GGA-PBEsol predicts that LiZrIrSn (F-43m) has a formation enthalpy of -0.80 eV per atom.
GGA-PBEsol predicts that BeZn2S3 (Imm2) (at 9 GPa) has a low-frequency dielectric constant of 8.0.
LAK predicts that Y3TiRu4 (P4/mmm, no. 123) has an average volume per atom of 19.2 A^3/atom.
G0W0+BSE predicts that BN (Fm-3m) has a BSE refractive index at 589 nm of 2.951. When BN (phase not stated) is measured, the refractive index is 2.117 (at 589 nm, cation coordination 4, mean if anisotropic).
PET-OMAD-S (machine-learned potential) predicts that cubic KTaO3 (+2% uniaxial strain along [111]) has an average volume per atom of 12.8 A^3/atom. In the lab, unstrained KTaO3 (Pm-3m) shows a volume of 12.69 Å³/atom (298 K, diffraction).
HSE predicts that NaZnCdAlSe3S (P1, no. 1) has an isotropic shear modulus μ (Hill approximation) of 17.39 GPa, a polycrystalline Young's modulus (Hill) of 46.60 GPa, a maximum phonon frequency at Γ (simulation cell) of 422.7 cm-1, an energy relative to the composition-weighted average of NaCd2AlSe3S and NaZn2AlSe3S in their Cm forms of -3.353 meV per atom, a Poisson's ratio νH in the Hill approximation of 0.340 and a vL (polycrystal) of 4.189 km/s.
HSE predicts that BaCaZn2Ga2 (P-3m1) has a bulk elastic modulus of 42 GPa.
GGA-PBEsol predicts that TiNbRu4Rh2Al4 (C2/m, no. 12) has a formation enthalpy of -0.78 eV per atom.